| formula | symmetry | case | functional | ω_p,intra [eV] | measured |
|---|---|---|---|---|---|
| Li₂SrHg | Fm3̄m | - | r²SCAN, from the optical spectrum | 4.31 | - |
| ThTe₃ | Cmcm | - | r²SCAN+rVV10, from the optical spectrum | 4.89 | - |
| RhSi | Pm-3m | - | r²SCAN, from the optical spectrum | 7.01 | RhSi (P213): plasma energy 1.39 eV (Drude fit to the optical conductivity from reflectivity) |
| Na₂Ag₂Sn | R3̄m | wavelength: 633, thickness: 10 | PBEsol, from the optical spectrum | 5.23 | - |
| Mg₄Hg₃P₂ | P3̄m1 | wavelength: 532, thickness: 10 | PBEsol, from the optical spectrum | 4.11 | - |
| MgAs | F4̄3m | - | r²SCAN+rVV10, from the optical spectrum | 4.34 | - |
| Mg₈SiTe | P4mm | - | r²SCAN, from the optical spectrum | 5.77 | - |
| ZrVSb | I4/mmm | - | r²SCAN, from the optical spectrum | 2.55 | - |
| BaAg₂Ge₂ | I4/mmm | - | r²SCAN, from the optical spectrum | 5.16 | - |
| BaMg₂Cd₂ | P4/nmm | - | r²SCAN, from the optical spectrum | 4.66 | - |
| BaBi₂Sb | P4/mmm | - | r²SCAN, from the optical spectrum | 6.28 | - |